First-principles data

orthorhombic In$_{3}$PAs$_{2}$ [Cmc2$_{1}$] | r²SCAN | harmonic average of the effective mass of holes over crystal directions 0.096 m_e
orthorhombic AgCs$_{2}$As [Cmcm], +4.5% biaxial strain parallel to (001) | GGA-PBEsol (remark: doubtful) | ε$_{s}$ 14.0
orthorhombic PbO [Pnma] | rVV10 | volume 19.5 Å³ per atom [experiment: PbO (P4/nmm): volume = 19.64 Å³/atom (diffraction)]
orthorhombic Ba$_{2}$Zn$_{2}$SiPb [Amm2] | HISS | electronic density of states near the Fermi level (within about 0.4 eV) 0.243 states/eV per atom
trigonal Al$_{4}$Ga$_{2}$AsSb$_{5}$ [P3m1] | PET-OMat-S (machine-learned potential) (remark: without LO-TO splitting) | top zone-centre optical mode 343 1/cm
K2AgSb [Cmcm], -1.5% uniaxial strain along [100] | r2SCAN+SOC | strain energy 0.935 meV per atom | stress along the uniaxial loading direction (positive for tension) -0.590 GPa
Hg4Zn2S3Se3 [P3m1] | GGA-PBEsol | volume 24.9 Å³ per atom
RbKAuAs [Ama2] | GGA-PBEsol | CBM effective mass 0.32 m_e